## Ba2 Bi2 Ge1 in C2/m
r²SCAN results
a: 13.08 angstrom
unit-cell parameter b: 4.624 angstrom
c: 13.36 angstrom

## Mo3 S2 Se6 W1 in Pm
r²SCAN+rVV10 results
a: 5.658 angstrom
unit-cell parameter b: 3.270 angstrom
c: 13.00 angstrom

## Al1 Au1 Sr2 in R3m
r²SCAN results
a: 4.518 angstrom
c: 24.41 angstrom

## A-type Y₂O₃, Bi_Y center, 1 of 12 replaced
HSE06 results
a: 3.660 angstrom
c: 5.869 angstrom
average distance from the impurity site to the 7 nearest atoms: 2.474 angstrom
relative change in mean atomic volume: 1.387 %

## Ba1 Mg1 Na2 O8 P2 in P-3
HSE06 results
a: 5.306 angstrom
c: 7.004 angstrom
experimental value: a = 5.304, c = 6.992 Å (diffraction)

## C2 P1 Sb1 Sc4 in P-6m2, Sn_Sb center, 1 of 4 replaced
r²SCAN results
a: 3.411 angstrom
c: 13.50 angstrom
average distance from the impurity site to the 12 nearest atoms: 3.295 angstrom
relative change in mean atomic volume: 0.148 %

## As3 Bi1 Ga4 in C2, S_As center (site 1 of 2), 1 of 18 replaced
r²SCAN results
a: 8.256 angstrom
unit-cell parameter b: 11.73 angstrom
c: 4.139 angstrom
average distance from the impurity site to the 4 nearest atoms: 2.535 angstrom
relative change in mean atomic volume: 0.370 %

## Fe4 Mn1 Ni5 in P4/m
PBEsol results
a: 5.516 angstrom
c: 3.540 angstrom
ρ_calc: 8.815 g/cm³
⟨dNN⟩: 2.455 angstrom
separation of the closest pair of atoms: 2.445 angstrom

## Hf4Pt3Au in Pm, Hg substituting for Au, 1 in 4
r²SCAN results
a: 5.467 angstrom
unit-cell parameter b: 4.376 angstrom
c: 6.374 angstrom
average distance from the impurity site to the 11 nearest atoms: 2.982 angstrom
relative change in mean atomic volume: 0.560 %

## Hf4S3Se5 in Pm
r²SCAN+D3(BJ) results
a: 6.409 angstrom
unit-cell parameter b: 3.701 angstrom
c: 12.17 angstrom

## Y8As3Te4S in R-3m, Cl substituting for Te (site 2 of 2), 25% Cl
r²SCAN results
a: 8.258 angstrom
c: 21.11 angstrom
average distance from the impurity site to the 6 nearest atoms: 3.134 angstrom
relative change in mean atomic volume: -2.002 %

## Al1 Fe1 Mn1 Mo1 in F-43m, Ti_Mn center, 1 of 8 replaced
r²SCAN results
a: 6.057 angstrom
average distance from the impurity site to the 8 nearest atoms: 2.646 angstrom
relative change in mean atomic volume: 12.99 %